When a sheet of PbI2 is calculated with PBE, the ionization potential (IP) is 6.46 eV.
We ran r²SCAN+rVV10 on LaPd2Ge2 (I4/mmm) and found that its formation enthalpy is -0.90 eV atom⁻¹.
When cubic LaAlO3 (sheared by +0.75% between the [110] and [001] axes) is calculated with PBE, the average nearest-neighbor distance is 2.065 Å, the shortest O–neighbor distance in the first coordination shell is 1.908 Å and the first-shell O bond distance (max.) is 1.908 Å.
We ran AM05 on HfSnSe4 (Cm) and found that its DOS near EF (about ±0.4 eV) is 0.338 states/eV per atom.
We ran RPBE+U on La2RuAlO6 (P4/mmm) (pressure: 3 GPa) and found that its DOS near EF (about ±0.2 eV) is 0.289 states/eV per atom, its spin polarization ratio near the Fermi energy is -24.82 % and its maximum spin magnetic moment on a single atom is 0.503 Bohr magnetons.
When WC-type TaC is calculated with LDA, the K0 is 324 GPa. In experiments on TaC (Fm-3m), the bulk modulus is 344 GPa (room-temperature experiment of Brown et al. 1966).
We ran HSE06 on RbFeF4 (P4/mmm) and found that its calculated E_gap is 4.77 eV.
When Mn6SSe4Te (P3m1) is calculated with PBEsol, the net magnetization is 2.41 μB/atom.
We ran rev-vdW-DF2 on CuP2VSe6 (C2) and found that its Cu-site bond length averaged over the 6 nearest neighbours is 2.649 Å.
When Nb2CSb MAX phase is calculated with r²SCAN (remark: without LO-TO splitting), the top zone-centre optical mode is 586 cm^-1.
When ZrSiO4 (F-43m) is calculated with PBE (remark: without LO-TO splitting), the top zone-centre optical mode is 1025 cm^-1. When ZrSiO4 (zircon, tetragonal, I41/amd) is measured, the highest zone-centre phonon is 1008 cm⁻¹ (Raman spectroscopy).
We ran MACE-MPA-0 (machine-learned potential) on BaSi2 (P6/mmm) (-1% strain applied along the [1-100] axis) and found that its volume per atom is 25.6 A^3/atom. Experimentally, unstrained BaSi2 (P6/mmm) has a volume of 26.87 Å³/atom (diffraction).
When BaInBi (P6_3/mmc) is calculated with PBEsol, the formation enthalpy is -0.54 eV atom⁻¹.
When Co2Ni2PtSi3 (Pm) (on the lattice of Co2Ni2GeSi3) is calculated with PBE, the net magnetization is 0.11 μB/atom.
We ran PET-OMat-S (machine-learned potential) on Pb3P2O8 (C2) and found that its lowest zone-center optical phonon frequency (negative if imaginary) is 53.53 cm^-1.
When Ti4MoC5 (R-3m) is calculated with PBE, the unit-cell edge length a is 3.060 Å, the c lattice constant is 37.74 Å, the mass density is 5.655 g/cc and the average nearest-neighbor distance is 2.164 Å.
We ran r²SCAN on ordered NiGe0.125Si0.875 (Cm) ((001) biaxial strain, ε = +1.6%) (remark: doubtful) and found that its total energy per atom referenced to zero strain is 4.651 meV per atom.
We ran PBE on LaNi3Pb2 (P6/mmm) (at 1.5 GPa) and found that its change in cell volume is -1.690 %.
When Ba2AlTaO6 (Fm-3m) is calculated with MACE-MPA-0+D3(BJ) (machine-learned potential), the formation enthalpy is -3.24 eV atom⁻¹.
When ScIn2GaO6 (R3) is calculated with SevenNet-l3i5+D3(BJ) (machine-learned potential), the volume per atom is 11.9 A^3/atom.
We ran revPBE+D3(BJ) on InAlO3 (R32) and found that its electron effective mass is 0.26 m0.
When TiRuIrAl (P4mm) (+2% uniaxial deformation along [110], cell otherwise fixed) is calculated with PET-OMat-S (machine-learned potential), the lowest zone-center optical phonon frequency (negative if imaginary) is 128.8 cm^-1.
We ran LDA on Ru2CoNiSi8 (P2/m) and found that its DOS near EF (about ±0.4 eV) is 0.368 states/eV per atom.
When B1 SiC is calculated with r²SCAN+rVV10 (remark: doubtful: it includes the strain energy of another functional's geometry), the formation enthalpy is 0.46 eV atom⁻¹. Experimentally, SiC (phase not stated) has a formation enthalpy of -65.3 kJ/mol, or -0.338 eV/atom (298 K).
When Ni2HgGe (Fm-3m) is calculated with RPBE, the volume per atom is 14.9 A^3/atom.
When cubic ZrN is calculated with rVV10, the volume per atom is 12.4 A^3/atom. In experiments on it, the volume is 11.99 Å³/atom (diffraction).
We ran PBE on ZrTiN (Cmmm) (+2% strain applied along the [010] axis) and found that its volume per atom is 14.4 A^3/atom.
When HfNb3 (P-6m2) is calculated with PBEsol, the formation enthalpy is 0.30 eV atom⁻¹.
When Dy4NiCd (F-43m) is calculated with PBE, the formation enthalpy is -0.31 eV atom⁻¹.
We ran PBEsol on a sheet of SnSe2 (under an in-plane biaxial strain of +1.5%) and found that its average nearest-neighbor distance is 2.722 Å, its z_max − z_min of the atomic positions is 3.135 Å, its shortest Sn–neighbor distance in the first coordination shell is 2.722 Å and its first-shell Sn bond distance (max.) is 2.722 Å.
When wurtzite MgTe (P63mc) (+1.5% biaxial strain in the (0001) plane) is calculated with MACE-MPA-0+D3(BJ) (machine-learned potential), the volume per atom is 33.6 A^3/atom. In the lab, unstrained MgTe (P63mc) shows a volume of 33.00 Å³/atom (diffraction).
We ran vdW-DF on GeF2 (Pnma) (+3% strain applied along the [010] axis) and found that its electron effective mass is 1.07 m0.